## Ga4P3Bi in P-43m
SG4 results
ΔHf: -0.15 eV/atom

## Cu2Ge3O8 in C2/m
PBEsol results
remark: not the ground state
ΔHf: -1.30 eV/atom

## Rb3K2CuAsP in R3m
r2SCAN+D4+SOC results
ΔHf: -0.38 eV/atom

## Bi4Ge3O12 in I-43d
MACE-MPA-0 (machine-learned potential) results
ΔHf: -1.67 eV/atom

## Sr2Ni4Mg3Zn3 in Cmmm
AM05 results
remark: doubtful: it includes the strain energy of another functional's geometry
ΔHf: -0.07 eV/atom

## La2BiTe in I4_1/amd
r2SCAN results
ΔHf: -1.60 eV/atom

## Pb4CdSe2Te3 in Cm
r2SCAN results
ΔHf: -0.54 eV/atom

## Nb3FeCu in Fmmm
PBEsol results
ΔHf: 0.14 eV/atom

## MgCd4SeTe4 in Cm
TM results
remark: doubtful: it includes the strain energy of another functional's geometry
ΔHf: -0.46 eV/atom

## SnSi2GeSe8 in C2
HSE06 results
ΔHf: -0.43 eV/atom

## Zr2PbO2 in I4/mmm
MACE-MPA-0 (machine-learned potential) results
ΔHf: -2.12 eV/atom

## HfPd4Au4 in I4/mmm
BEEF-vdW results
remark: doubtful: it includes the strain energy of another functional's geometry
ΔHf: -0.40 eV/atom

## HfTiSe4 in Pc
PBEsol results
ΔHf: -1.06 eV/atom

## VPt3 in P2_1/m
r2SCAN+rVV10 results
ΔHf: -0.50 eV/atom
experimental value: VPt3 (I4/mmm): formation enthalpy -110 kJ/mol (direct synthesis calorimetry at 1473 K)

## Pt2B in Fddd
r2SCAN+SOC results
remark: doubtful: it includes the strain energy of another functional's geometry
ΔHf: -0.23 eV/atom

## GeSe in Imm2
PBEsol results
ΔHf: -0.17 eV/atom
experimental value: GeSe (Pnma): formation enthalpy -50.3 kJ/mol, or -0.26066 eV/atom (298.15 K)